DFT results

## cubic SnWO4
r2SCAN meta-GGA results
shear modulus: 17.3 GPa
Young's modulus: 39.9 GPa
Poisson ratio: 0.16
density: 6.10 g/cm³
hydrostatic bulk modulus: 19.3 GPa
universal anisotropy index: 0.00
measured: bulk modulus = 22.9 GPa (powder, synchrotron XRD in a diamond-anvil cell)